| crystal | symmetry | case | measured | theory | remark | ionization energy [eV] |
|---|---|---|---|---|---|---|
| HfSiC2 | R3m | (11-20) surface, 8.3 Å film | - | PBEsol | - | 3.80 |
| zirconium titanium oxide ZrTiO₄ | I4̄m2 | (100)-oriented surface, 5.9 Å film | - | MS2 | - | 6.77 |
| Hf₄P₂SeS₃Cl₂ | - | ultrathin sheet | - | PBE | doubtful | 5.27 |
| Mg₃NP | Pnma | (100)-oriented surface, 11.8 Å film | - | LDA | - | 3.28 |
| hafnium zirconium sulfide Hf₂ZrS₆ | C2/m | ultrathin sheet, 2 layers | - | HSE06@PBE | - | 6.88 |
| In₂GaAsSb₂ | P3m1 | (112̄0)-oriented surface, 6.6 Å film | - | PBEsol | - | 4.70 |
| zinc-blende ZnS | F-43m | (110) surface, 7.7 Å film | ionisation energy 7.5 eV ((110) face, photoemission) | LDA | - | 6.31 |
| InAlSbAs | P3m1 | (112̄0)-oriented surface, 19.7 Å film | - | PBEsol0 | - | 5.55 |
| cesium cadmium phosphide CsCd₄P₃ | R3̄m | (112̄0)-oriented surface, 10.9 Å film | - | HSE06 | - | 4.27 |
| ZnSnI2Br4 | - | sheet | - | PBEsol | - | 6.61 |
| Y₃Si₂I | P3̄m1 | (112̄0)-oriented surface, 4.1 Å film | - | PBEsol | - | 3.75 |
| Ga₂NAs | P3m1 | (112̄0)-oriented surface, 5.4 Å film | - | PBEsol | - | 5.07 |
| TiSiC2 | P63mc | (10-10) surface, 14.0 Å film | - | PBEsol | - | 4.90 |
| PbSi₂C₃ | Imm2 | (100)-oriented surface, 9.8 Å film | - | HSE06 | - | 5.55 |
| BiScSeTe₂ | - | ultrathin sheet | - | PBEsol | - | 5.39 |
| cadmium chloride CdCl₂ | - | neutral vacancy on the chlorine sublattice in a sheet, 36-atom cell | - | PBE | doubtful | 5.24 |
| niobium oxide Nb₂O₅ | Pmmn | (010)-oriented surface, 6.4 Å film | Nb2O5 (phase not stated): ionisation energy 7.79 eV | r²SCAN+rVV10 | - | 6.09 |
| Li₂ClBr | P4/mmm | (110)-oriented surface, 16.0 Å film | - | PBEsol | - | 6.75 |
| BiSbI₆ | R3 | ultrathin sheet, 1 layer | - | r²SCAN+D3(BJ) | - | 6.42 |
| indium aluminum phosphide InAl₂P₃ | P3m1 | (112̄0)-oriented surface, 6.0 Å film | - | PBE | - | 5.52 |
| 2H-WTe₂ | P6₃/mmc | ultrathin sheet, 3 layers | - | rev-vdW-DF2 | - | 4.85 |
| aluminum indium gallium arsenide AlIn₂Ga₃As₆ | P31m | (101̄0)-oriented surface, 18.4 Å film | - | PBEsol+D3(BJ) | - | 4.87 |
| iron sulfide FeS₂ | - | thin (001)-oriented layer, about 8 Å thick, with Se for the outermost S | - | LDA | - | 4.97 |
| beta-InSe | - | ultrathin sheet, 2 layers | - | PBE+D3(BJ) | - | 5.67 |